Within GGA-PBEsol, WGeSi (space group #65) is found to have a volume of 14.1 Å³ per atom.
Mg2ZnIn (space group #65) was studied in vdW-DF3-opt1, where its volume equals 20.0 Å³ per atom.
thallium indium ditelluride (TlInTe2) (space group #119) was studied in r2SCAN meta-GGA, where its volume equals 35.8 Å³ per atom. In the lab, TlInTe2 (I4/mcm) shows a volume of 32.38 Å³/atom (diffraction).
Ba2LaTaO6 (space group #148) (uniaxial strain ε = +1.6% along [1-100]) was studied in HSE06 hybrid DFT, where its volume equals 16.2 Å³ per atom.
La2Fe2Al2C (space group C2/m) was studied in GGA-PBEsol, where its volume equals 18.1 Å³ per atom.
ordered MgSe0.5Te0.5 (space group #166) was studied in r2SCAN meta-GGA, where its volume equals 23.3 Å³ per atom.
Within PET-OMAD-S (machine-learned potential), YAuIn5 (space group #123) is found to have a volume of 23.7 Å³ per atom.
Within GGA-PBEsol, TiVMoCo (space group #44) is found to have a volume of 13.2 Å³ per atom.
Ti3Zn2In (space group #123) was studied in HSE06 hybrid DFT, where its volume equals 16.6 Å³ per atom.
Within DFT-LDA, TiIrRuCu (space group #47) is found to have a volume of 13.1 Å³ per atom.
europium dicarbide (EuC2) (space group #139) was studied in mBEEF, where its volume equals 17.3 Å³ per atom. Experimentally, EuC2 (C2/c) has a volume of 18.70 Å³/atom (298 K, diffraction).
Within HSEsol, PtPdAgIn (space group Pmmm) is found to have a volume of 16.1 Å³ per atom.
YNiHgGe2 (space group #119) ((001)-plane biaxial strain: +1.5%) was studied in MACE-MPA-0 (machine-learned potential), where its volume equals 19.6 Å³ per atom.
Within WC, Sc2S3 (space group C2/m) (-2.25% uniaxial strain along [010]) is found to have a volume of 20.4 Å³ per atom.
NbInSn (space group #63) was studied in HSE12s, where its volume equals 20.5 Å³ per atom.
Ti3CoIr2Al6 (space group Cmmm) (at 20 GPa) was studied in PET-OMAD-S (machine-learned potential), where its volume equals 12.9 Å³ per atom.